First-principles data

Compound & Symmetry & Case & Functional & Remark & Net magnetic moment [μB/atom] & experiment \\
\hline
L12 Ni$_{3}$In & - & uniaxial strain ε = +1.2% along [001] & DFT (PBEsol) & - & 0.17 & - \\
anti-ThCr2Si2-type Gd$_{2}$BiO$_{2}$ & - & uniaxial strain ε = -0.5% along [001] & PBEsol+SOC & - & 2.77 & - \\
TiNb$_{2}$CN$_{2}$ & #156 & - & AM05 & - & 0.04 & - \\
CuC$_{2}$N$_{2}$O$_{2}$ & #2 & - & rVV10 & not the ground state & 0.14 & - \\
MnAlF$_{5}$ & #71 & under biaxial strain of +1.6% in the (100) plane & DFT-LDA & - & 0.71 & - \\
Mn$_{3}$HgTe$_{4}$ & #1 & - & HSE06 hybrid DFT & - & 0.00 & - \\
CoPt$_{3}$ & #12 & - & HSE06 hybrid DFT & - & 0.86 & Co0.25Pt0.75 (Pm-3m): saturation moment per atom = 0.61 μB \\
Zr$_{2}$ScFe$_{3}$Pt$_{6}$ & #12 & - & r2SCAN meta-GGA & - & 0.57 & - \\